DFT results

1. Nb$_6$AlAs (space group Pm$\bar{3}$, no. 200): r2SCAN cell volume per atom 17.1 Å³ per atom
2. Cu3In2GaO6 (space group P63/mcm): r²SCAN+U cell volume per atom 12.7 Å³ per atom
3. Ti2NbRe (space group Fm-3m): r2SCAN cell volume per atom 16.1 Å³ per atom
4. Be$_{10}$O$_7$N$_2$ (space group R3m, no. 160): r2SCAN cell volume per atom 6.9 Å³ per atom
5. cubic BaTiO3 (space group Pm-3m): r2SCAN cell volume per atom 12.7 Å³ per atom [experimental value: volume 12.86 Å³/atom (diffraction)]
6. BPH$_4$ (space group P2$_1$2$_1$2$_1$, no. 19): r²SCAN+rVV10 cell volume per atom 10.6 Å³ per atom
7. Sn$_3$TaSe$_2$ (space group P6$_3$/mmc, no. 194): rev-vdW-DF2 cell volume per atom 25.2 Å³ per atom
8. CuNiV$_2$O$_7$ (space group P2$_1$/c, no. 14): r2SCAN cell volume per atom 11.4 Å³ per atom
9. Li$_4$Bi$_2$O (space group I4/mmm, no. 139): vdW-DF3-opt2 cell volume per atom 17.3 Å³ per atom
10. K$_2$Ge$_2$TaNbO$_{10}$ (space group Pna2$_1$, no. 33): r2SCAN cell volume per atom 15.5 Å³ per atom
11. Fe17O25 (space group C2/m): r²SCAN+U cell volume per atom 12.4 Å³ per atom
12. AlV$_3$O$_6$F$_2$ (space group Pmm2, no. 25): r²SCAN+U cell volume per atom 10.1 Å³ per atom
13. Rb2CdGeTe4 (space group I-42m): HSE06 cell volume per atom 36.8 Å³ per atom
14. antifluorite magnesium stannide: r²SCANh cell volume per atom 25.6 Å³ per atom [experimental value: volume 25.80 Å³/atom (diffraction)]
15. Sc2PtAuSiSb (space group R3m): r2SCAN cell volume per atom 20.5 Å³ per atom
16. CoBe$_2$ (space group P$\bar{6}$2m, no. 189): r2SCAN cell volume per atom 8.3 Å³ per atom